First-principles data

15R-carborundum (R3m), -0.5% biaxial strain in the (0001) plane by DFT-r2SCAN => lowest optical phonon frequency at Γ (imaginary shown as negative) 170.5 1/cm, ε_∞ (isotropic average) 6.591, long-wavelength refractive index n_∞ averaged over polarisation directions 2.567, n_e − n_o 0.051 [experimental value: SiC (15-layer polytype, R3m): size of the birefringence = 0.0474 (doped, at 584 nm, interference fringes in a prism); unstrained SiC (15R, R3m): electronic permittivity = 6.52 (in the basal plane, 300 K), refractive index = 2.69 (at 589.5 nm, along c, 300 K)]
TiZr2O6 (Immm), at 3 GPa by rigid-ion Morse (force field) => lowest optical phonon frequency at Γ (imaginary shown as negative) 26.13 1/cm
AgCuAl (P3m1) by DFT-PBEsol => lowest optical phonon frequency at Γ (imaginary shown as negative) 83.14 1/cm
chalcopyrite CdSiAs2 (I-42d) by DFT-r2SCAN => lowest optical phonon frequency at Γ (imaginary shown as negative) 51.14 1/cm
BaCaTi2O6 (Pmm2) by DFT-PBE => lowest optical phonon frequency at Γ (imaginary shown as negative) 113.5 1/cm, ε_∞ (isotropic average) 5.258, long-wavelength refractive index n_∞ averaged over polarisation directions 2.293
ScInN2 (R-3m), -0.75% biaxial strain in the (0001) plane by DFT-PBEsol => lowest optical phonon frequency at Γ (imaginary shown as negative) 135.9 1/cm
In3GaTe2Se2 (P3m1), -3% uniaxial strain along [1-100] by PBE+D3(BJ) => lowest optical phonon frequency at Γ (imaginary shown as negative) 16.40 1/cm
LaYCuO4 (Aem2) by MACE-MPA-0 (machine-learned potential) => lowest optical phonon frequency at Γ (imaginary shown as negative) -134.2 1/cm
Al5P3As2 (Imm2) by PET-OMAD-S+D3(BJ) (machine-learned potential) => lowest optical phonon frequency at Γ (imaginary shown as negative) 74.38 1/cm
MnPtSb (F-43m) by SevenNet-l3i5 (machine-learned potential) => lowest optical phonon frequency at Γ (imaginary shown as negative) 114.5 1/cm
Ga6N5As (R32) by rVV10 => lowest optical phonon frequency at Γ (imaginary shown as negative) -120.2 1/cm
delafossite CuAlO2 (R-3m) by DFT-PBE => lowest optical phonon frequency at Γ (imaginary shown as negative) 152.1 1/cm, ε_∞ (isotropic average) 5.512, long-wavelength refractive index n_∞ averaged over polarisation directions 2.348, n_e − n_o -0.307 [experimental value: electronic permittivity = 3.6 (single crystal, along c, refractive index from interference fringes)]
RuSi2 (Fm-3m) by revPBE => lowest optical phonon frequency at Γ (imaginary shown as negative) 242.5 1/cm
In3PAsSb (Imm2) by revPBE+D3(BJ) => lowest optical phonon frequency at Γ (imaginary shown as negative) 37.50 1/cm
Cr3TaCN3 (P3m1), +1.6% uniaxial strain along [0001] by DFT-PBEsol => lowest optical phonon frequency at Γ (imaginary shown as negative) 144.3 1/cm
In3Al2As4Sb (Cm) by DFT-PBEsol => lowest optical phonon frequency at Γ (imaginary shown as negative) 45.33 1/cm
NaAlSi (P4/nmm), +1.5% uniaxial strain along [001] by PET-MAD-S 1.6 (machine-learned potential) => lowest optical phonon frequency at Γ (imaginary shown as negative) 127.7 1/cm
Al4InN5 (R-3m) by PET-OMat-S (machine-learned potential) => lowest optical phonon frequency at Γ (imaginary shown as negative) 114.1 1/cm
InGaO3 (R3c) by revPBE => lowest optical phonon frequency at Γ (imaginary shown as negative) 117.4 1/cm
magnesium diselenite (C2/c) by DFT-PBEsol => lowest optical phonon frequency at Γ (imaginary shown as negative) 66.65 1/cm
cobalt dichloride, sheet, +3.6% biaxial strain in its plane by DFT (LDA) => lowest optical phonon frequency at Γ (imaginary shown as negative) 150.3 1/cm
NiPtCu6 (Fm-3m) by EAM (force field) => lowest optical phonon frequency at Γ (imaginary shown as negative) 94.76 1/cm
anhydrite (anhydrous calcium sulfate) (Cmcm), +1% biaxial strain in the (100) plane by DFT-PBEsol => lowest optical phonon frequency at Γ (imaginary shown as negative) 64.27 1/cm, ε_∞ (isotropic average) 2.725, long-wavelength refractive index n_∞ averaged over polarisation directions 1.651 [experimental value: unstrained CaSO4 (anhydrite, Cmcm): electronic permittivity = 2.5 (polycrystal, optical frequencies), refractive index = 1.575 (at 589 nm, single listed index)]
Hf3GeO8 (P-43m) by DFT-r2SCAN => lowest optical phonon frequency at Γ (imaginary shown as negative) 104.2 1/cm, ε_∞ (isotropic average) 4.582, long-wavelength refractive index n_∞ averaged over polarisation directions 2.141, n_e − n_o 0.000